Compound & Space group & System & Functional & Remark & Maximum zone-center phonon frequency (no LO-TO splitting) [cm^-1] & measured \\
\hline
In$_3$La$_4$Pt & Pmm2 & on the lattice of La4NiIn3 & MACE-MPA-0 (machine-learned potential) & without LO-TO splitting & 140 & - \\
CP$_2$V$_2$ & C2/m & - & rVV10 & without LO-TO splitting & 610 & - \\
Ag$_4$GeO$_6$Si & Cm & - & r2SCAN meta-GGA & without LO-TO splitting & 960 & - \\
AgTeTl & P4/nmm & - & r2SCAN meta-GGA & without LO-TO splitting & 107 & - \\
La2AgAl7 & P4mm & - & DFT (PBEsol) & without LO-TO splitting & 396 & - \\
Au$_3$RbSi & R3m & - & HSE06 hybrid DFT & without LO-TO splitting & 301 & - \\
GaGeRu & F$\bar{4}$3m & - & HSE06 hybrid DFT & without LO-TO splitting & 185 & - \\
NbCo2Cu & Fm-3m & +0.75% biaxial strain in the (001) plane & HSE06 hybrid DFT & without LO-TO splitting & 253 & - \\
delafossite CoO$_2$Pd & - & - & r2SCAN meta-GGA & without LO-TO splitting & 714 & highest zone-centre phonon = 730 cm⁻¹ (delafossite, single crystal) \\
SrCo2In2 & I4/mmm & - & DFT (PBEsol) & without LO-TO splitting & 242 & - \\
Ba$_2$CuPd & R3m & - & MACE-MPA-0 (machine-learned potential) & without LO-TO splitting & 133 & - \\
PdPtSr$_4$ & C2/m & - & DFT (PBEsol) & without LO-TO splitting & 132 & - \\
CuIn$_5$ & P$\bar{3}$m1 & - & PET-MAD-S 1.6 (machine-learned potential) & without LO-TO splitting & 179 & - \\
S$_5$Se$_3$W$_4$ & P3m1 & at 1 GPa & rVV10 & without LO-TO splitting & 413 & - \\
Ba$_3$Sb$_4$Zn$_2$ & C2/m & - & r2SCAN meta-GGA & without LO-TO splitting & 179 & - \\
AgRhS$_2$ & R$\bar{3}$m & - & DFT (PBEsol) & without LO-TO splitting & 405 & - \\
Cu2Ge & Fm-3m & - & PET-OMat-S (machine-learned potential) & without LO-TO splitting & 222 & - \\
Br$_2$Li$_4$O & I4/mmm & - & PET-MAD-S 1.6 (machine-learned potential) & without LO-TO splitting & 532 & - \\
TaW$_3$ & Immm & -2% biaxial strain in the (001) plane & EAM (force field) & without LO-TO splitting & 219 & - \\
Cr$_2$S$_3$Se & P3m1 & at 8 GPa & r2SCAN+D3(BJ) & without LO-TO splitting & 531 & - \\
Au$_2$Si$_2$Y & I4/mmm & - & DFT-LDA & without LO-TO splitting & 513 & - \\
CoCu$_2$Pd$_2$ & P3m1 & at 16 GPa & DFT (PBEsol) & without LO-TO splitting & 308 & - \\
InSSeY & R3m & - & r2SCAN meta-GGA & without LO-TO splitting & 245 & - \\
La3N2S & P-3m1 & - & HSE06 hybrid DFT & without LO-TO splitting & 377 & - \\
MnNb$_4$ & I4/m & +3% biaxial strain in the (001) plane & DFT (PBEsol) & without LO-TO splitting & 240 & - \\
YScIn2N4 & R-3m & - & r2SCAN meta-GGA & without LO-TO splitting & 596 & - \\
InSbSe3 & Cmc21 & -3% uniaxial strain along [100] & r2SCAN+D3(BJ) & without LO-TO splitting & 232 & - \\
LaRh2B2C & I4/mmm & - & r2SCAN meta-GGA & without LO-TO splitting & 1210 & - \\
MgPd$_3$Ti$_2$ & P4/mmm & - & DFT (PBEsol) & without LO-TO splitting & 273 & - \\
HfSnS2Se2 & Imm2 & - & DFT (PBEsol) & without LO-TO splitting & 317 & - \\
Al$_2$Ga$_3$N$_5$ & I$\bar{4}$m2 & at 2 GPa & DFT (PBEsol) & without LO-TO splitting & 786 & - \\
half-Heusler GePtTi & F$\bar{4}$3m & -1% uniaxial strain along [001] & HSE06 hybrid DFT & without LO-TO splitting & 257 & - \\